Formula	Symmetry	System	Functional	Remark	Result	lab value
ZrGeO4	P-4m2	-	MACE-MPA-0 (machine-learned potential)	without LO-TO splitting	ω_max(Γ) 670 cm-1	ZrGeO4 (I41/a): highest zone-centre phonon = 802 cm⁻¹ (powder, Raman spectroscopy)
ordered In0.5Al0.5Sb	P3m1	under uniaxial strain of +2% in the [11-20] direction, other dimensions fixed	r2SCAN	-	directionally averaged hole effective mass (harmonic mean) 0.126 m₀; strain energy 3.419 meV/atom; uniaxial stress (+ tensile, − compressive) 1.663 GPa	-
AlSbO4	P3121	-	HSE06@PBE	-	calculated electronic band gap 4.44 eV	-
Na6CTe	Pmmm	-	PBE	-	density of states N(E) averaged over approximately EF ± 0.2 eV 0.259 states/eV per atom	-
V2TaNbO8	C222	-	PBE	-	net spin moment 0.32 μ_B/atom	-
ScIn2AlN4	P-42m	-	MACE-MPA-0+D3(BJ) (machine-learned potential)	without LO-TO splitting	ω_max(Γ) 643 cm-1	-
ordered W0.75Mo0.25STe	Pm	-	LAK	-	density of states N(E) averaged over approximately EF ± 0.4 eV 0.257 states/eV per atom	-
C36 NbCo2	P63/mmc	at 10 gigapascals	PBEsol	-	calculated electronic band gap 0.00 eV	NbCo2 (MgCu2 type, Fd-3m) at ambient pressure: band gap = 0 eV (a metal, no gap)
Ga2Al4As3Sb3	Cm	sheared by +2.25% between the [100] and [010] axes	PBEsol	-	strain energy 1.725 meV/atom; shear stress τ 0.954 GPa	-
lithium bismuth zirconium oxide (LiBiZr2O6)	P4/mmm	-	PBEsol	doubtful	directionally averaged hole effective mass (harmonic mean) 1.641 m₀	-
potassium sodium silver oxide (KNa2AgO2)	I4mm	-	PBEsol	-	calculated electronic band gap 1.79 eV	-
In2TeSe	R3m	-	PBE+D3(BJ)+SOC	doubtful: the gap is so narrow that the bands may be crossed or inverted	calculated Eg (direct) 0.034 eV	-
Hf2TiS3Se3	-	2D slab	HSE06	-	calculated Eg (direct) 1.580 eV	-
intermetallic SrGa2In2	Imm2	-	PBE+D3(BJ)	-	density of states N(E) averaged over approximately EF ± 0.2 eV 0.308 states/eV per atom	-
magnesium metagermanate	Cm	-	PBEsol+D3(BJ)	doubtful: it includes the strain energy of another functional's geometry	ΔHf -2.05 eV/atom	MgGeO3 (phase not stated): formation enthalpy = -1208.3 kJ/mol (298 K)
NbPBr	P-6m2	+1.5% (0001) biaxial strain, out-of-plane dimension fixed	PBE+D3(BJ)	doubtful	density of states N(E) averaged over approximately EF ± 0.2 eV 0.429 states/eV per atom	-
vanadium tantalum carbide (VTaC2)	R-3m	+0.75% [0001] uniaxial strain	PBEsol	-	volume per atom 10.0 Å³/atom	-
BiSc3Se2Te4	-	sheet	LDA	doubtful	ionisation energy 5.94 eV	-
lead zinc sulfide (PbZn3S4)	P3m1	-	MACE-MPA-0 (machine-learned potential)	-	ΔHf -0.66 eV/atom	-
ordered Hf0.25Zr0.25Ti0.5S2	Pm	(001)-plane biaxial strain: -1.2%	PBE	-	calculated Eg (direct) 0.429 eV	-
SnReS3Te	P3m1	-	PBE	-	density of states N(E) averaged over approximately EF ± 0.2 eV 0.507 states/eV per atom	-
SbBiSeTe2	R3m	-	LDA	-	ΔHf -0.22 eV/atom	-
ordered AlP0.5As0.25Sb0.25	Pmm2	(010)-plane biaxial strain: -1%	r2SCAN	-	calculated electronic band gap 0.74 eV	-
MgZnO2	P3m1	+2% biaxial strain in the (0001) plane, other dimensions held	PBE	-	strain energy 8.276 meV/atom; average of the two in-plane principal stresses (tension taken as positive) 5.342 GPa	-
intermetallic RhCo	P-6m2	-	PBE	doubtful: it includes the strain energy of another functional's geometry	ΔHf 0.06 eV/atom	-
diindium trioxide	C2/m	-	PBE	-	volumetric mass density 6.693 g/cm^3; average nearest-neighbor distance ⟨dNN⟩ 2.111 Å; a 12.33 Å; cell length b 3.364 Å; unit cell dimension c 6.917 Å; conventional-cell β 106.2 deg	In2O3 (cubic, Ia-3): density = 7.18 g/cm³ (298 K)
cubic strontium titanium trioxide	-	-4.5% (111) biaxial strain, out-of-plane dimension fixed	RPBE	-	electron effective mass m* 0.52 m₀	SrTiO3 (Pm-3m): electron mass = 1.5 mₑ (a cyclotron mass, at a low temperature, by quantum oscillations, on electron-doped single crystals)
Sr2HfGeO6	Fm-3m	-	r2SCAN	-	ΔHf -3.15 eV/atom	-
gallium aluminum arsenide (Ga2AlAs3)	P63mc	-	r2SCAN	-	volume per atom 22.8 Å³/atom	-
Ru4GeSi3	R3	+3% biaxial strain in the (11-20) plane	PBE	-	unit cell dimension c 8.598 Å; volumetric mass density 8.225 g/cm^3; average nearest-neighbor distance ⟨dNN⟩ 2.412 Å; minimum first-shell coordination distance d_min of Ge 2.482 Å; maximum first-shell Ge–neighbour separation r_max 3.080 Å; (11-20) out-of-plane strain -1.990 %	-
dolomite-type CaB2SnO6	-	-	PBE	-	volume per atom 11.3 Å³/atom	volume = 10.96 Å³/atom (diffraction)
Zr5CN4	R-3m	-	PW91	-	density of states N(E) averaged over approximately EF ± 0.2 eV 0.328 states/eV per atom	-